DFT results

## Ni3GaTe2 in P63/mmc
r²SCAN results
V/N: 19 Å³/atom

## Ti2C in Fd-3m, interstitial He
r²SCAN results
binding energy for single-He insertion: -2.21 eV
partial atomic volume of a single added He atom: 3.0 Å3
net cell magnetic moment change ΔM for one added He atom: 0.00 Bohr magnetons

## KTa(BO3)2 in R-3
r2SCAN+U, scaled to measurement results
r2SCAN+U ²E → ⁴A₂ transition energy of Mn⁴⁺: 1.85 eV

## lanthanum oxybromide in No. 129
HSE results
theoretical direct band gap: 5.18 eV
experimental value: optical gap = 5.35 eV (powder, diffuse reflectance edge)

## cadmium zinc chloride (Cd2ZnCl6) in No. 162
r2SCAN+D4 results
V/N: 22 Å³/atom

## CH3 bound to the −2.5%-strained (111) surface of silicon
LDA results
surface grafting energy: 0.268 eV per site
ionization potential: 3.59 eV

## Th2Mo in I4/mcm, (312) surface
r2SCAN+rVV10 results
WF: 3.2 eV

## Si: silicon with 2 B and 1 Pt added, and 1 Si removed, in charge state −2, structure e901cb
r²SCAN results
E − E_start: -1.15 eV